Simulation summary

crystal	space group	system	method	remark	volume [Å³ per atom]	experimental value
rhombohedral Hf<sub>3</sub>Al<sub>2</sub>B<sub>4</sub>	No. 155	uniaxial [1-100] strain of +1.6%	DFT-LDA	-	12	-
rhombohedral HgZn<sub>4</sub>SSe<sub>4</sub>	No. 160	biaxially strained by +1% in the (10-10) plane	HSE06 hybrid DFT	-	24	-
trigonal Si<sub>2</sub>GeSn	No. 156	biaxially strained by -3% in the (10-10) plane	DFT (PBEsol)	-	23	-
hexagonal Y<sub>3</sub>NiIn<sub>2</sub>Al<sub>3</sub>	No. 189	-	MACE-MPA-0 (machine-learned potential)	-	22	-
trigonal Sb<sub>3</sub>AlN<sub>3</sub>P	No. 156	-	SevenNet-0 (machine-learned potential)	doubtful: it relaxed to a cell whose proportions differ from the given one's by over 8%	19	-
tetragonal CdSe	No. 136	-	Stillinger-Weber (force field)	-	30	CdSe (P63mc): volume 28.05 Å³/atom (diffraction)
Rb2Au2SeTe	Amm2	-	PET-OMat-S (machine-learned potential)	-	39	-
hexagonal MnAl<sub>5</sub>	No. 189	biaxially strained by +1.5% in the (0001) plane	DFT-LDA	-	14	-
rhombohedral Mo<sub>2</sub>AuC	No. 160	-	PET-OMAD-S (machine-learned potential)	-	14	-
tetragonal Pb<sub>3</sub>Zn<sub>2</sub>Te<sub>5</sub>	No. 119	-	HSE06 hybrid DFT	-	39	-
orthorhombic PbLaAgSeTe<sub>2</sub>	No. 63	-	DFT (PBEsol)	-	29	-
tetragonal AgInGeO<sub>4</sub>	No. 82	-	r2SCAN meta-GGA	-	16	-
CaF2	Pnma	-	optB88-vdW	-	13	CaF2 (Fm-3m): volume 13.50 Å³/atom (100 K, diffraction)
NbIr4	I4/m	-	HISS	-	14	-
Ga4AsSb3	R3m	-	MACE-MPA-0 (machine-learned potential)	-	28	-
YPb2BiO6	C2/m	-	r2SCAN meta-GGA	-	15	-
Ta2NbIr	Fm-3m	-	DFT-LDA	-	16	-
cubic LiPd<sub>2</sub>H	No. 227	-	r2SCAN meta-GGA	-	15	-
triclinic CdInAlSe<sub>3</sub>Te	No. 1	uniaxial [100] strain of +2.4%	DFT (PBEsol)	-	28	-
orthorhombic Hg<sub>4</sub>ZnS<sub>4</sub>Te	No. 44	-	GAM	-	29	-
cubic ZrIrP	No. 216	-	PET-OMAD-S (machine-learned potential)	-	18	-
rhombohedral V<sub>4</sub>Cr	No. 166	-	HSE06 hybrid DFT	-	13	-
tetragonal MgCoO<sub>2</sub>	No. 123	-	rigid-ion Morse (force field)	not the ground state	10	-
TaNb3Ru4	Imm2	-	r2SCAN meta-GGA	-	16	-